{"formula": "rhombohedral Au2 C1 Ti2", "sg": "R-3m", "xc": "HSE06 hybrid DFT", "computed E_g [eV]": 0.0}
{"formula": "Heusler ZrRh2Sn", "xc": "PET-OMat-S (machine-learned potential)", "formation energy from the elements [eV atom⁻¹]": -0.7}
{"formula": "tetragonal Mo3 Ti5", "sg": "P4/mmm", "case": "-2.25% uniaxial strain parallel to [001]", "xc": "HSE06 hybrid DFT", "density of states N(E) averaged over approximately E_F ± 0.2 eV [states/eV per atom]": 0.922}
{"formula": "wurtzite CdSe", "sg": "P63mc", "case": "-1.2% uniaxial strain along [1-100]", "xc": "MACE-MPA-0+D3(BJ) (machine-learned potential)", "mean atomic volume [A^3/atom]": 29, "experimental value": "unstrained CdSe (P63mc): volume = 28.05 Å³/atom (diffraction)"}